Simulation summary

formula & space group & functional & remark & theoretical band gap [eV] & observed \\
\hline
τ-Zr(HPO4)2 & - & DFT-r2SCAN & - & 5.22 & - \\
F1 Pr1 S1 & #129 & DFT-HSE06 & 4f levels left out & 2.16 & optical gap 2.6 eV (tetragonal, PbFCl type, diffuse reflectance) \\
chalcopyrite ZnSiSb2 & - & HSE06+D3 & - & 1.19 & - \\
Ag2 Ga2 S1 Te3 & #5 & G0W0 with spin-orbit coupling & - & 1.39 & - \\
Fe2 In2 S5 & #13 & DFT-HSE06 & - & 1.66 & - \\
Ag1 Cu1 Ge1 Se4 Zn1 & #82 & DFT-HSE06 & - & 1.09 & - \\
MgSn2O3 & Pnma & DFT-HSE06 & - & 1.63 & - \\
Mg1 Rb2 Sn1 Te4 & #121 & an optimally tuned hybrid with spin-orbit coupling & - & 2.04 & - \\
Bi1 Nd1 O6 Sr2 & #14 & DFT-HSE06 & 4f levels left out & 3.65 & - \\
B1 Cu1 Hg2 Se4 & #121 & DFT-HSE06 & - & 0.85 & - \\
As1 Ge23 N24 V72 & #42 & DFT-r2SCAN & - & 0.00 & - \\
Br3 Cl1 K2 Zn1 & #11 & DFT-HSE06 & - & 5.06 & - \\
In1 La1 Pd1 & #189 & DFT-r2SCAN & - & 0.00 & - \\
Lu4 O12 Zr3 & #2 & DFT-r2SCAN & - & 4.60 & - \\
RaSi4O9 & P-6c2 & DFT-HSE06 & - & 6.06 & - \\
Mg4 Nb6 O19 & #197 & DFT-HSE06 & - & 3.84 & - \\
BiAuO2 & P21/m & HSE06 with spin-orbit coupling & - & 1.59 & - \\
Bi4 S1 Te5 & #8 & DFT-HSE06 & - & 0.86 & - \\
Au1 Rb1 S3 & #15 & DFT-HSE06 & - & 2.85 & - \\
Mg7 O32 Ra1 Zn24 & #1 & r²SCANh & - & 2.72 & - \\
Sc5Te8 & C2/m & DFT-r2SCAN & - & 0.00 & - \\
LuBiTe3 & R3m & HSE06 with spin-orbit coupling & - & 0.08 & - \\
In18 Mo2 Ni1 O36 & #1 & DFT-HSE06 & - & 1.87 & - \\
K2CuVSe4 & Fddd & DD-r²SCANH with spin-orbit coupling & - & 2.35 & - \\
O2 Sm2 Te1 & #139 & DD-r²SCANH & 4f levels left out & 2.58 & - \\
Ga2 Hg5 Se8 & #119 & r²SCAN+rVV10 & - & 0.38 & - \\
C16 Ir1 Nb8 Ta7 & #2 & DFT-r2SCAN & - & 0.00 & - \\
W3O8 & Pbam & r²SCAN+U+rVV10 & - & 0.00 & - \\
O4 Pr1 V1 & #141 & r²SCAN+rVV10 & 4f levels left out & 3.38 & band gap 3.06 eV (optical absorption) \\
F2 O6 S2 Zn1 & #147 & DFT-HSE06 & - & 7.31 & - \\
Ba1 Ca1 O4 & #123 & evGW0 & - & 5.79 & - \\
La5PTe4 & I4/mmm & DFT-r2SCAN & - & 0.00 & - \\